First-principles data

formula  symmetry  system  method  result  experiment
Ni2KP2  Cmcm  -  r2SCAN+rVV10  calculated band gap Eg 0.00 eV  -
elpasolite LuNaCs2Br6  -  -  hybrid DFT (HSE06)  enthalpy of formation -2.00 eV per atom  -
NiMn3N  P4/nmm  -  r2SCAN+rVV10  net spin moment 0.00 μ_B/atom  -
Ba2CrRuO6  Fm-3m  gap: own, wavelength: 589, thickness: 500  r2SCAN+U  calculated absorption onset offset E_onset − Eg 0.40 eV; calculated Kane energy at the minimum direct band gap 0.00 eV; polarization anisotropy of the absorption onset 0.00 eV; linear absorption coefficient at a wavelength of 589 nm 12.36 per μm; theoretical maximum solar cell efficiency for a film 500 nm thick 21.9 %; n at 589 nm 2.57  -
EuBaCs2Cl6  P21/c  -  DFT (PBE)  crystallographic density Dx 3.32 g/cm^3; E_compound − E_competing phases 7 meV atom⁻¹; cohesive energy 3.71 eV per atom  -
Cs3LaF6  Fm-3m  -  DFT (PBE)  crystallographic density Dx 3.88 g/cm^3; E_compound − E_competing phases 20 meV atom⁻¹; cohesive energy 4.57 eV per atom  -
BeLi2H4  I-42d  -  DFT (PBE)  V/N 8.7 A^3/atom  BeLi2H4 (P21/c): volume = 8.76 Å³/atom (293 K, diffraction)
FeHg4Se5  Imm2  -  DFT (r2SCAN)  crystallographic density Dx 7.43 g/cm^3; E_compound − E_competing phases 37 meV atom⁻¹; cohesive energy 2.17 eV per atom; density of states at the Fermi level 0.06 per eV per atom  -
Ni2V  Cmcm  -  DFT (r2SCAN)  enthalpy of formation -0.22 eV per atom  -
BeGeV2O8  P-4  -  DD-r2SCANH with spin-orbit coupling  DD-r2SCANH minimum direct gap minus fundamental gap 0.00 eV  -
RaCrSi2O6  P4/mmm  -  r2SCAN+U  net spin moment 0.00 μ_B/atom  -
BeMnZr  Cmcm  -  DFT (r2SCAN)  calculated band gap Eg 0.00 eV  -
CrMnSr2O6  Cmc21  -  r2SCAN+U  maximum magnetic moment on an individual atom 2.49 μB; saturation magnetization 0.10 T; ferromagnetic stabilization energy relative to the lowest competing magnetic order -58 meV per magnetic atom  -
EuCs4Si2Se6  C2  -  DFT (PBE)  crystallographic density Dx 4.26 g/cm^3; E_compound − E_competing phases 52 meV atom⁻¹; cohesive energy 3.40 eV per atom  -
TcP2O7  I-42d  -  DFT (r2SCAN)  maximum magnetic moment on an individual atom 1.41 μB; saturation magnetization 0.00 T; ferromagnetic stabilization energy relative to the lowest competing magnetic order -380 meV per magnetic atom  -
FeMn3Ba2As4  Pmma  -  DFT (r2SCAN)  enthalpy of formation -0.88 eV per atom  -